La3CuO2S3 [Pnma] was studied in r2SCAN meta-GGA, where its volume equals 19.3 Å³ per atom. In experiments on La3CuO2S3 (Pnma), the volume is 19.20 Å³/atom (diffraction). Within r2SCAN meta-GGA, tetragonal ScTiGa4 [I-4m2] is found to have a shear modulus of 66 GPa and a Young's modulus of 162 GPa. Within r2SCAN meta-GGA, orthorhombic MgAl2SiC3 [Pmn21] is found to have a density of 3.08 g/cm³, an energy above competing phases of 58 meV/atom and a cohesive energy of 5.37 eV/atom. The (310) surface of Ba2CuGaS4 [I-4] was studied in r2SCAN meta-GGA, where its surface energy equals 0.45 J/m². Within r²SCAN+rVV10, Ba3HfSnSe4S3 [P63] is found to have a Debye mean of the sound speeds of 1.95 km/s, a highest sound speed in any direction of 3.41 km/s, a lowest sound speed in any direction of 1.65 km/s, an acoustic impedance of a polycrystal of 16.0 MRayl and a least lattice thermal conductivity at 300 K by Cahill's model of 0.37 W/(m K). Within r2SCAN meta-GGA, the (11-22) surface of Ba23HgSb8(BO3)8 [P3m1] (remark: may be polar) is found to have a surface energy of 0.63 J/m². Within r²SCAN+U, tetragonal Ca5Mo4O16(AsO4) [I41/a] is found to have an energy of formation of -2.52 eV per atom. the trigonal Fe2Co3Ga (10-13) surface [P-3m1] was studied in r2SCAN meta-GGA, where its work function equals 4.62 eV. The (021) surface of CsRbC2O4 [P21/c] was studied in r²SCAN+rVV10 (remark: perhaps lowered by a distortion), where its surface energy equals 0.33 J/m². Within r²SCANh, Sr7Pb2Ta2N6 [C2] is found to have a volume of 23.6 Å³ per atom. orthorhombic Zn2AlSiPSe4 [C2221] was studied in HSE06 hybrid DFT, where its theoretical band gap equals 2.72 eV. Bi16NiTi15O56 [C2] was studied in HSE06 hybrid DFT, where its theoretical band gap with spin-orbit coupling equals 2.06 eV. orthorhombic Zr2MoAl3 [Cmcm] was studied in r2SCAN meta-GGA, where its net moment equals 0.00 μB per atom. cubic Sn13Ge4 [Fd-3m] was studied in the study of doping limits (r²SCAN, against HSE06's band edges), where its p-type doping limit above the valence-band top equals 0.00 eV and its n-type doping limit below the conduction-band bottom equals -1.04 eV. The (110) surface of InAl3P4 [Pmc21] was studied in r2SCAN meta-GGA, where its surface energy equals 0.98 J/m². monoclinic Ca2DyTaO6 [Pc] was studied in r2SCAN meta-GGA (remark: 4f moments left out), where its net moment equals 0.00 μB per atom.